DFT results

Compound  Symmetry  Case  experimental value  Theory  Remark  Valence band maximum below the vacuum level [eV]
Al2AsBi  R3m  (11-20) surface, 4.2 Å film  -  revPBE  -  5.0
rhombohedral NaNbO3  R3c  (11-20) facet, 8.2 Å thick film  -  DFT (PBE)  -  6.5
α-PbO2-type SnO2  Pbcn  (001) facet, 7.9 Å thick film  SnO2 (rutile, P42/mnm): ionisation energy = 8.5 eV  DFT (r2SCAN)  -  7.5
hexagonal InS  P63/mmc  two-dimensional crystal, 1-layer-thick film  -  optB86b-vdW  -  6.6
orthorhombic HfZrO4  Pmmn  (100) facet, 3.6 Å thick film  -  PBE0@PBE  -  7.7
cubic TlAs  F-43m  (110) facet, 11.2 Å thick film  -  DFT (PBE)  -  4.6
tetragonal AgReO4  I41/a  (001) facet, 11.6 Å thick film  -  BLYP  -  7.3
monoclinic KSbS2  C2/c  (001) facet, 11.9 Å thick film  -  r²SCAN+rVV10  -  5.0
ZnTe  F-43m  (110) surface, 8.6 Å film  ionisation energy = 5.76 eV ((110) face)  DFT (PBEsol)  -  5.2
monoclinic WMoS4  Cm  two-dimensional crystal, 2-layer-thick film  -  PBE+D3(BJ)  doubtful  5.3
orthorhombic GeSiO4  C2221  (110) facet, 14.9 Å thick film  -  DFT (PBEsol)  -  8.3
orthorhombic InGa2P3  Cmc21  (110) facet, 11.7 Å thick film  -  PBEsol+D3  -  5.2